{"formula": "KO3Ti", "sg": "C2/m", "xc": "PBEsol", "mean electronic relative permittivity": 5.201, "long-wavelength refractive index (mean over directions)": 2.281}
{"formula": "Cs2CAs2", "sg": "C2/m", "xc": "PBEsol", "mean electronic relative permittivity": 4.311, "long-wavelength refractive index (mean over directions)": 2.076}
{"formula": "CaCs2MgSb2", "sg": "P-4m2", "xc": "PBEsol", "remark": "doubtful", "mean electronic relative permittivity": 7.212, "long-wavelength refractive index (mean over directions)": 2.686}
{"formula": "Ag2AlO4Sc", "sg": "P2/m", "case": "1/1 superlattice", "xc": "PBEsol", "mean electronic relative permittivity": 6.185, "long-wavelength refractive index (mean over directions)": 2.487}
{"formula": "I6Rb2Zr", "sg": "Fm-3m", "xc": "AK13", "mean electronic relative permittivity": 3.308, "long-wavelength refractive index (mean over directions)": 1.819, "birefringence (extraordinary less ordinary index)": 0.000}
{"formula": "NaCl-type BrK", "measured": "electronic permittivity 2.34, refractive index 1.52 (at 10000 nm)", "xc": "r²SCAN", "mean electronic relative permittivity": 2.445, "long-wavelength refractive index (mean over directions)": 1.564, "birefringence (extraordinary less ordinary index)": 0.000}